## C₂₀H₁₈N₄ in P1̄
DD-RSH-CAM results
calculated smallest direct gap: 4.139 eV

## NaScO₂ in R3̄m, using the NaYbO₂ cell parameters
DSH results
calculated smallest direct gap: 7.014 eV

## GeSiO₃ in Pm3̄m
QSGW results
calculated smallest direct gap: 4.000 eV
median photon energy of the optical transitions: 7.786 eV

## MgBeZn₄S₆ in Cm, ε_[100] = -2%, uniaxial
GGA-PBEsol results
calculated smallest direct gap: 2.594 eV

## In2Al2STe3 in P3m1, -1% biaxial strain in the (0001) plane
HSE06+D3 results
calculated smallest direct gap: 1.379 eV
energy difference ΔE with respect to the unstrained lattice: 1.674 meV/atom
⟨σ∥⟩ (tension positive): -0.857 GPa

## C₁₈H₁₄O₂Se₂ in P1̄, -1.5% (010) biaxial strain
GW (G₀W₀@HSE06) results
calculated smallest direct gap: 2.505 eV

## rocksalt BaS
GW (G₀W₀@HSE06) results
calculated smallest direct gap: 4.009 eV
observed: smallest direct gap 3.94 eV (NaCl structure, 2 K, at X)

## Li₂CuTaSe₂S₂ in Fmm2
HSE results
calculated smallest direct gap: 2.635 eV

## GeSnSSe in Pmm2
TASK results
calculated smallest direct gap: 1.267 eV

## Ca₂BiInS₅ in Cmc2₁, under an applied pressure of 6 GPa
GLLB-SC results
calculated smallest direct gap: 2.977 eV

## Pb₂SeTe in Pmn2₁
HSE12 results
calculated smallest direct gap: 1.052 eV
observed: PbSe0.5Te0.5 (alloy, Fm-3m): band gap 0.3 eV (300 K, optical gap)

## H₂CdF₄ in C2/m
HSE results
calculated smallest direct gap: 6.775 eV
directionally averaged hole effective mass (harmonic mean): 2.408 mₑ

## KBiCl₆ in R3̄m
evGW@r²SCAN results
calculated smallest direct gap: 3.970 eV

## RbO₃I in R3m, using the KO₃I cell parameters
HSE results
calculated smallest direct gap: 3.526 eV
observed: unstrained RbO3I (R3m): optical gap 4.0 eV (at an unstated temperature)

## In4Ga3AlAs8 in P-4m2, +1.5% uniaxial strain along [110]
HSE results
calculated smallest direct gap: 0.809 eV
energy difference ΔE with respect to the unstrained lattice: 1.084 meV/atom
uniaxial tensile stress (negative in compression): 0.989 GPa

## TiO2 in Fd-3m
GGA-PBEsol results
calculated smallest direct gap: 3.287 eV
observed: TiO2 (anatase, I41/amd): smallest direct gap 3.5 eV